Computed values

DFT (LDA) predicts that Ti₃InN (Pmmm, No. 47) has a density of states within about 0.2 eV of the Fermi level of 0.757 states/eV per atom.
DFT-r2SCAN predicts that CoNi₅ (Cmmm, No. 65) (cell parameters taken from CoCu₅) has a density of states within about 0.2 eV of the Fermi level of 1.104 states/eV per atom, a spin polarisation near the Fermi level of -73.10 % and a largest spin moment on one atom of 2.128 μB.
DFT-HSE06 predicts that Cu₇P (Fm-3m, No. 225) has a density of states within about 0.2 eV of the Fermi level of 0.189 states/eV per atom.
TASK predicts that TaCo₂Al (Fm-3m, No. 225) has a density of states within about 0.2 eV of the Fermi level of 0.192 states/eV per atom, a mean Fermi velocity of 5.219 10⁵ m/s, a spin polarisation near the Fermi level of 99.72 % and a largest spin moment on one atom of 1.247 μB. Experiment gives it an ordered moment of 0.75 μB (for Co).
DFT-r2SCAN gives VRh₃ (Pm-3m, No. 221) a density of states within about 0.2 eV of the Fermi level of 0.553 states/eV per atom, a mean Fermi velocity of 5.095 10⁵ m/s, a Drude plasma energy (mean over directions) of 5.670 eV and a resistivity times mean free path, ρλ (mean over directions) of 9.365 10⁻¹⁶ Ω m².
DFT-HSE06 gives TiPtGe (P-6m2, No. 187) a density of states within about 0.2 eV of the Fermi level of 0.245 states/eV per atom and a mean Fermi velocity of 2.911 10⁵ m/s.
DFT-r2SCAN predicts that MgAu₂Sn (P4/mmm, No. 123) has a density of states within about 0.2 eV of the Fermi level of 0.315 states/eV per atom, a Drude plasma energy (in the basal plane) of 8.228 eV, a resistivity times mean free path, ρλ (mean over directions) of 9.005 10⁻¹⁶ Ω m² and a resistivity times mean free path, ρλ (in the basal plane) of 10.19 10⁻¹⁶ Ω m².
DFT-PBEsol predicts that Au3Ga2B (Pmm2) has a density of states within about 0.2 eV of the Fermi level of 0.309 states/eV per atom, a Drude plasma energy (mean over directions) of 5.954 eV and a resistivity times mean free path, ρλ (mean over directions) of 12.75 10⁻¹⁶ Ω m².
DFT-r2SCAN predicts that La₂SbSe (R-3m, No. 166) (cell parameters taken from La₂AsSe) has a density of states within about 0.2 eV of the Fermi level of 0.393 states/eV per atom, a mean Fermi velocity of 6.145 10⁵ m/s, a Drude plasma energy (mean over directions) of 3.961 eV, a Drude plasma energy (in the basal plane) of 3.834 eV, a Drude plasma energy (along c) of 4.204 eV and a resistivity times mean free path, ρλ (mean over directions) of 20.95 10⁻¹⁶ Ω m².
BEEF-vdW gives VSn₂S₅Se (P3m1, No. 156) (cell parameters taken from ZrSn₂S₅Se) (remark: doubtful: it relaxed to a cell whose proportions differ from the given one's by over 8%) a density of states within about 0.2 eV of the Fermi level of 0.412 states/eV per atom, a spin polarisation near the Fermi level of 92.44 % and a largest spin moment on one atom of 1.393 μB.
LDA+SOC predicts that Mo3S2Se2Te2 (P3m1) has a density of states within about 0.2 eV of the Fermi level of 0.416 states/eV per atom.
PBEsol+SOC predicts that BaSrCaFeO₅ (Imm2, No. 44) has a density of states within about 0.2 eV of the Fermi level of 0.412 states/eV per atom, a largest spin moment on one atom of 2.307 μB and a largest orbital moment on one atom, in size of 0.079 μB.
DFT-PBEsol predicts that Hf₂AsP (R3m, No. 160) has a density of states within about 0.2 eV of the Fermi level of 0.141 states/eV per atom, a shear modulus (Hill average) of 85.33 GPa, a Young's modulus (Hill average) of 214.1 GPa, an elastic constant C11 of 229.3 GPa, an elastic constant C12 of 84.64 GPa and an elastic constant C13 of 109.9 GPa.
r2SCAN+rVV10+SOC gives Zr₂Ir₃Ga₂ (R-3m, No. 166) a density of states within about 0.2 eV of the Fermi level of 0.261 states/eV per atom.
DFT-PBEsol gives FeSbS (Pmn2₁, No. 31) a density of states within about 0.2 eV of the Fermi level of 0.653 states/eV per atom, a spin polarisation near the Fermi level of -56.41 % and a largest spin moment on one atom of 0.585 μB.
r2SCAN+D3(BJ)-ATM predicts that MgTiAu₂Si₂ (P-6m2, No. 187) (cell parameters taken from MgScAu₂Si₂) has a density of states within about 0.2 eV of the Fermi level of 0.292 states/eV per atom, a spin polarisation near the Fermi level of 42.48 % and a largest spin moment on one atom of 0.373 μB.